Computed values

C46H54Si2 (space group P-1) by r²SCAN+D3(BJ) (remark: doubtful: the cell isn't fully relaxed) → volume per atom 9.1 Å3/atom; vs observed: volume 9.48 Å³/atom (123 K, diffraction)
AgBC4N4 (space group P-43m), -1.6% biaxial strain in the (001) plane by HSE06 → mass density 1.922 g/cm³, average distance from each atom to its closest neighbor 1.306 Å, shortest bond length from N to its first coordination sphere 1.151 Å, maximum distance from N to its first-shell neighbors 1.151 Å, strain component in the direction normal to (001) 2.770 %; vs observed: unstrained AgBC4N4 (cubic, P-43m): density 1.964 g/cm³ (X-ray density)
Se$_5$Ta (space group Cmcm) by HSE06+D3(BJ) → density of states within about 0.4 eV of the Fermi energy 0.252 states/eV per atom
Cs$_2$NaO$_4$Sb (space group I-4), under 1.5 GPa pressure by r2SCAN → theoretical direct band gap 3.525 eV
La$_3$Ni$_2$S$_6$ (space group I4/mmm), biaxially strained by -2.4% in the (001) plane by LDA → theoretical band gap 0.00 eV
CSe$_2$ (carbon diselenide) (space group Cmce), under 3 GPa pressure by HSE06+D3(BJ) → theoretical direct band gap 2.100 eV, hole conductivity effective mass (directional harmonic mean) 0.446 m₀
Nb$_6$PbS$_{16}$ (space group Amm2), under 2 GPa pressure by HSE06 → volume per atom 21.8 Å3/atom
AsHgIn (space group C2/m), +2.4% axial strain in the [001] direction by MGGAC → density of states within about 0.2 eV of the Fermi energy 0.325 states/eV per atom